Simulation summary

According to HSE06 hybrid DFT, NaAlSSe (R3m) has a theoretical energy band gap of 2.1 eV.
According to GW (G0W0@PBE), Li3Cl2F (I4/mmm) has a theoretical energy band gap of 9.1 eV.
At the r2SCAN+rVV10 level, Ga2NP (P3m1) (-1.5% (0001) biaxial strain) shows a theoretical energy band gap of 0.0 eV.
At the DFT-LDA level, GeO2 (P42/mnm) (on the lattice of TiO2) shows a theoretical energy band gap of 0.5 eV. Experiment gives unstrained GeO2 (rutile, P42/mnm) a band gap of 4.68 eV (10 K, optical absorption).
At the PBE+D3(BJ) level, Bi4PO4Br (C2/m) shows a theoretical energy band gap of 0.2 eV.
According to DFT (PBE), a sheet of Ga6Te3SeS2 has a theoretical energy band gap of 1.4 eV.
At the DFT (PBEsol) level, MgGe3Zn2O6 (P3m1) (with the lattice vectors of MgSn3Zn2O6) shows a theoretical energy band gap of 1.0 eV.
According to PBE+D3(BJ), PbSb2O6-type SrSb2O6 (P-31m) (-2% uniaxial strain along [0001]) has a theoretical energy band gap of 2.3 eV. Experiment gives unstrained SrSb2O6 (P-31m) a band gap of 5.0 eV (powder, optical).